1. RbZr2(PO4)3 (space group R-3c), Ta on Zr's site, in the growth that favours it most: r2SCAN with HSE06 band edges ΔHf (EF = E_VBM + Eg/2) -0.58 eV
2. MnP2S8 (space group P-1, triclinic): r2SCAN+rVV10 first-order pressure coefficient of the electronic gap 47.4 meV/GPa, computed ∂Eg/∂(ln V) -0.78 eV, computed V(∂Eg^dir/∂V) -1.28 eV, slope of ln(magnetic moment) vs. ln(volume) 0.29
3. Cu2HgSiSe3S (space group Cm, monoclinic): r2SCAN meta-GGA electric field gradient Vzz at Hg 14.9 ×10²¹ V/m², EFG asymmetry (Hg) 0.47
4. BaGe4O9 (space group P321, trigonal), Sb replacing Ge, site 6g at 0.15 0.66 0.59: DD-RSH-CAM (remark: The perfect crystal gains by a distortion that a defect or a carrier set off in another calculation, so it is probably unstable at 0 K, and these numbers are for the undistorted form) transition level (+1/-1) above Ev 5.42 eV, transition level (+1/-1) below Ec 2.09 eV
5. Rb2Cd(SeO3)2 (space group R-3m, rhombohedral), Li replacing Cd, in the growth that favours it most: r2SCAN with HSE06 band edges (remark: further charges may be stable) ΔHf (EF = E_VBM + Eg/2) 0.07 eV
6. CaYCuS3 (space group Cmcm, orthorhombic), p-type conduction: HSE06+SOC Seebeck coefficient S at T = 900 K and doping concentration 1e+18 cm⁻³ 713 μV K⁻¹, Seebeck coefficient S at T = 900 K and doping concentration 1e+19 cm⁻³ 516 μV K⁻¹, Seebeck coefficient S at T = 900 K and doping concentration 1e+20 cm⁻³ 322 μV K⁻¹, Seebeck coefficient S at T = 900 K and doping concentration 1e+21 cm⁻³ 152 μV K⁻¹
7. CaMo2O4 (space group Pmmn): r2SCAN meta-GGA paramagnetic Curie temperature θp -1680 K
8. Y2AgAu (space group P4/mmm): r2SCAN meta-GGA electric field gradient Vzz at Au 5.48 ×10²¹ V/m², EFG asymmetry (Au) 0.00
9. Rb2OsO2Cl4 (space group I4/mmm): r2SCAN+rVV10 electric field gradient Vzz at Os -68.1 ×10²¹ V/m², EFG asymmetry (Os) 0.00
10. film of orthorhombic Sr3GeO(010) on silicon carbide (100) [F-43m]: r2SCAN+rVV10 minimum distance across the interface d_min 1.61 Å
11. NiPt (space group P-6m2, hexagonal): r2SCAN meta-GGA electric field gradient Vzz at Pt 6.44 ×10²¹ V/m², EFG asymmetry (Pt) 0.00
12. BaBe2Si2O7 (space group Pmn21), Ni on Be's site: r2SCAN with HSE06 band edges double donor level (+2/+1) above Ev 0.12 eV
13. Cd4TeSe3 (space group R3m, rhombohedral): r2SCAN+rVV10 rms thermal displacement of Cd atoms parallel to c at 298 K 0.162 Å, rms displacement of Cd perpendicular to c at 298 K 0.157 Å, rms thermal displacement of Te atoms parallel to c at 298 K 0.145 Å, rms displacement of Te perpendicular to c at 298 K 0.155 Å, rms thermal displacement of Se atoms parallel to c at 298 K 0.143 Å, rms displacement of Se perpendicular to c at 298 K 0.133 Å
14. ScTi2VO6 (space group P1, triclinic): r2SCAN+U square root of the per-axis mean-square displacement (MSD) of Sc at 0 K 0.041 Å, square root of the per-axis mean-square displacement (MSD) of Ti at 0 K 0.039 Å, square root of the per-axis mean-square displacement (MSD) of V at 0 K 0.039 Å, square root of the per-axis mean-square displacement (MSD) of O at 0 K 0.054 Å
15. monoclinic Sr2CaWO6, Nb replacing W, in the growth that favours it most: r2SCAN with HSE06 band edges formation energy in the 0 charge state with the Fermi level at the valence band maximum 1.03 eV, formation energy in the -1 charge state with the Fermi level at the valence band maximum 2.45 eV
16. CrMnGaC (space group P6_3mc, hexagonal): r2SCAN+SOC manganese orbital moment m_orb for S ∥ c 0.011 Bohr magnetons, manganese orbital moment m_orb for S ∥ a 0.011 Bohr magnetons
17. SiAs4Te7 (space group P-3m1, trigonal), p-type conduction: r2SCAN+SOC (remark: The undoped crystal's own electrons and holes change the coefficient by 10 μV/K or more up to 10¹⁹ per cm³ at 300 K, up to 10²⁰ at 600 K and up to 10²⁰ at 900 K, and the second set's often at heavier doping and lower temperature too. Those values, of which some even have their sign reversed, hang on the gap, and on giving electrons and holes the same relaxation time. r2SCAN usually makes a gap too narrow. HSE06 gives these bands a gap of 0.17 eV) Seebeck coefficient S at T = 300 K and doping concentration 1e+18 cm⁻³ 113 μV K⁻¹, Seebeck coefficient S at T = 300 K and doping concentration 1e+21 cm⁻³ 7 μV K⁻¹
18. SiPN3 (space group P2_1, monoclinic): r2SCAN meta-GGA √⟨u_a²⟩ of N at 298 K 0.068 Å, rms displacement of N along the b axis at 298 K 0.067 Å, rms thermal displacement of N atoms parallel to c at 298 K 0.065 Å
19. Ba3Te2O9 (space group P63/mmc), As on Te's site, in the growth that favours it most: r2SCAN with HSE06 band edges (remark: further charges may be stable) ΔHf (EF = E_VBM + Eg/2) 1.83 eV
20. Sc4N2Se3 (space group C2/m, monoclinic): r2SCAN meta-GGA polaron effective mass m*p (electron) 1.3 m_0
21. AgSnAsTe3 (space group P2_1/m, monoclinic): r2SCAN+SOC (remark: The undoped crystal's own electrons and holes change the coefficient by 10 μV/K or more up to 10¹⁹ per cm³ at 600 K and up to 10²⁰ at 900 K, and the second set's often at heavier doping and lower temperature too. Those values, of which some even have their sign reversed, hang on the gap, and on giving electrons and holes the same relaxation time. r2SCAN usually makes a gap too narrow. HSE06 gives these bands a gap of 0.53 eV) intrinsic Seebeck coefficient at 300 K with DOS scattering -80 μV K⁻¹
22. D022 VAl3: HSE06+D3 E_f -0.4 eV per atom; vs expt.: formation enthalpy = -111 kJ/mol, or -0.288 eV per atom (at 298 K, by calorimetry)
23. Ba2NH (space group R-3m, rhombohedral), interstitial N: r2SCAN with HSE06 band edges (remark: further charges may be stable) zero-phonon line energy E_ZPL for capture of a hole by the defect with charge -1 1.01 eV, relaxation energy E_rel (hole capture, initial charge -1) 0.53 eV, mean phonon energy ħω for hole capture at q = -1 64 meV, lower bound to the Huang-Rhys S factor for hole capture at a centre in charge state -1 8.2, classical activation barrier to radiationless hole capture at a centre of charge -1 0.11 eV, PL peak position for radiative hole capture by the -1 charge state 0.48 eV
24. Ni5Rh6Ir (space group Cmmm): r2SCAN meta-GGA electric field gradient Vzz at Ir -4.00 ×10²¹ V/m², EFG asymmetry (Ir) 0.32, abs(CQ) for Ir 78.9 MHz, highest Ir NQR frequency 40.1 MHz
25. Fe5IrPt2 (space group I4/mmm, tetragonal), Mössbauer hyperfine parameters of 193Ir: r2SCAN meta-GGA Ir Mössbauer ΔEQ 0.55 mm/s, electric field gradient Vzz at Ir 3.56 ×10²¹ V/m², EFG asymmetry (Ir) 0.00
26. Nb2P4O15 (space group P2_1, monoclinic), F replacing O, site 2a at 0.16 0.21 0.32: r2SCAN with HSE06 band edges (remark: further charges may be stable) classical activation barrier to radiationless hole capture at a centre of charge 0 2.15 eV
27. 9R perovskite BaSiO3, interstitial O, in the growth that favours it most: r2SCAN with HSE06 band edges (remark: further charges may be stable) ΔHf (EF = E_VBM + Eg/2) 1.21 eV
28. Ruddlesden–Popper Ba3Sn2O7, H in an interstitial position, in the growth that favours it most: r2SCAN with HSE06 band edges ΔHf (EF = E_VBM + Eg/2) 0.04 eV
29. BiP4O12 (space group C2/c): r2SCAN meta-GGA electron effective mass me* at 9° from c 9.5 m_0, b-axis electron effective mass 36 m_0, effective electron mass at 9° to the a* axis 37 m_0
30. Nb2MnSi3 (space group P6_3/mmc, hexagonal): r2SCAN meta-GGA magnetic ordering (Curie) temperature 179 K, TMF 208 K, paramagnetic Curie temperature θp 208 K, magnon energy bandwidth 136 meV, spin-wave exchange stiffness D 753 meV Å², exchange stiffness A 4.2 pJ/m
31. Hf3Zr3PtBi2 (space group P-62m, hexagonal): r2SCAN meta-GGA abs(CQ) for Bi 3.64 MHz, highest Bi NQR frequency 0.607 MHz
32. RbNdTe2 (space group R-3m, rhombohedral): r2SCAN+SOC undoped electrical conductivity over relaxation time along the a axis at 600 K 3.4e-05 ×10¹⁸ per Ω m s, intrinsic c-axis conductivity per unit relaxation time (σc/τ) at T = 600 K 1e-05 ×10¹⁸ per Ω m s